Calculated properties

formula; symmetry; theory; remark; enthalpy of formation [eV/atom]; expt.
ZnMnHg4Mg2Te8; I-42m, #121; MACE-MPA-0 (machine-learned potential); -; -0.4; -
CdO; I4/m; LAK; doubtful: it includes the strain energy of another functional's geometry; -1.2; CdO (Fm-3m): formation enthalpy = -258.4 kJ/mol (298 K, Kubaschewski thermochemical tables)
Sc5S2; C2/c; SevenNet-0 (machine-learned potential); -; -1.1; -
AlSbO4; C2/m, #12; MACE-MPA-0+D3(BJ) (machine-learned potential); -; -2.2; -
WCuS4; C2/c, #15; LDA; doubtful: it includes the strain energy of another functional's geometry; -0.4; -
AlWTa2; P4/mmm, #123; r²SCAN; -; -0.2; -
SnGa3Co2; Fmm2, #42; AM05; doubtful: it includes the strain energy of another functional's geometry; -0.2; -
PtCoCu2Al4; I4/mmm; r²SCAN; -; -0.5; -
Sn4NiIr; P4/mmm, #123; PBEsol; -; -0.3; -
Ga2AuBa; Cmcm, #63; PET-MAD-S 1.6 (machine-learned potential); -; -0.6; -
NaKRbSb; F-43m, #216; r²SCAN; -; -0.5; -
Cd2ZnAu6Mg3Ba3; C2, #5; r²SCAN; -; -0.6; -